BaSrNi2Zn2Ge4 (C222), at 12 GPa; PET-OMAD-S (machine-learned potential); cell volume per atom: 17 Å3/atom
In$_2$GaAlAs$_4$ (No. 156); PET-OMAD-S (machine-learned potential); K$_0$: 59 GPa
CoAg6Cu5 (Immm); PET-OMat-S (machine-learned potential) (remark: without LO-TO splitting); highest phonon wavenumber at q = 0 (without LO–TO splitting): 200 1/cm
pre-perovskite PbTiO3 (I4/m); DFT (PBEsol); cell volume per atom: 14 Å3/atom; vs lab value: volume 14.65 Å³/atom (293 K, diffraction)